Calculated properties

Crystal & Space group & Case & Theory & Remark & Result & experiment \\
\hline
OsVNa₂O₆ & R-3 & - & CHGNet 0.3.0 (machine-learned potential) & without LO-TO splitting & maximum zone-center phonon frequency (no LO-TO splitting) 699 cm⁻¹ & - \\
hexagonal silicon diselenide & P6$_{3}$/mmc, #194 & - & PET-OMat-S (machine-learned potential) & doubtful: it includes the strain energy of another functional's geometry & structural energy difference relative to the Ibam form 495.1 meV atom⁻¹ & - \\
cubic Mn$_{2}$HgCd & Fm$\bar{3}$m, #225 & uniaxial strain ε = -2.4% along [111] & PBE & - & net spin moment 0.00 μB/atom & - \\
tetragonal RuNiAl$_{2}$ & P4/mmm, #123 & (110) in-plane biaxial strain of +1% & PBEsol & - & cell length a 2.977 Å; lattice constant c 5.730 Å; crystallographic density D$_{x}$ 6.991 g/cm3; mean nearest-neighbor separation 2.532 Å; shortest Al–neighbor distance in the first coordination shell 2.531 Å; maximum distance from Al to its first-shell neighbors 2.977 Å & - \\
L12 TiZn3 & Pm-3m & -1% uniaxial strain along [110] & PBEsol & - & density of states within about 0.2 eV of the Fermi energy 0.754 states/eV per atom; average v$_{F}$ 3.561 10⁵ m/s; elastic strain energy 0.408 meV atom⁻¹; longitudinal stress in uniaxial tension (+) or compression (−) -0.876 GPa & - \\
rhombohedral LuNiFeO$_{4}$ & R3m, #160 & (0001) in-plane biaxial strain of +3.6% & r2SCAN & - & density of states within about 0.2 eV of the Fermi energy 0.359 states/eV per atom; spin polarization ratio near the Fermi energy -84.82 %; largest single-site spin moment (m$_{max}$) 4.071 μB & - \\
trigonal Ga$_{3}$AsSb$_{2}$ & P3m1, #156 & - & PBEsol & - & formation energy per atom -0.14 eV atom⁻¹ & - \\
tetragonal SnSi$_{4}$Ge$_{5}$ & I$\bar{4}$, #82 & uniaxial strain ε = +1.6% along [001] & PBEsol & - & calculated E$_{gap}$ 0.39 eV & - \\
monoclinic Mg$_{3}$CdO$_{4}$ & C2/m, #12 & - & PBEsol & - & atomic volume 10.3 A^3/atom & - \\
monoclinic Pt$_{3}$IrGeSi$_{3}$ & Pm, #6 & - & r2SCAN+rVV10 & doubtful: it includes the strain energy of another functional's geometry & formation energy per atom -0.65 eV atom⁻¹ & - \\
cubic Nb$_{6}$AlIn & Pm$\bar{3}$, #200 & - & PBE & - & calculated E$_{gap}$ 0.00 eV & - \\
hexagonal ScTlS$_{2}$ & P6$_{3}$/mmc, #194 & - & r2SCAN & doubtful & conduction-band effective mass 1.28 m₀ & - \\
hexagonal Th$_{2}$PdAu$_{3}$ & P$\bar{6}$m2, #187 & - & MACE-MPA-0 (machine-learned potential) & - & minimum optical phonon frequency ω$_{min}$ at the Γ point (imaginary modes negative) 39.27 cm⁻¹ & - \\
SnSiO4 & Cmmm & Pm order with 67% unlike pairs & PBEsol & - & atomic volume 9.9 A^3/atom & - \\
delafossite ScCuO$_{2}$ & R$\bar{3}$m, #166 & under an applied pressure of 3 GPa & CHGNet 0.3.0 (machine-learned potential) & - & atomic volume 12.7 A^3/atom & ScCuO2 (R-3m) at ambient pressure: volume = 12.75 Å³/atom (diffraction) \\
tetragonal SrTiO3 & I4/mcm & +0.75% biaxial strain in the (001) plane & PET-OMat-S (machine-learned potential) & without LO-TO splitting & maximum zone-center phonon frequency (no LO-TO splitting) 787 cm⁻¹ & unstrained SrTiO3 (cubic perovskite, Pm-3m): highest zone-centre phonon = 546 cm⁻¹ (earlier experimental reports) \\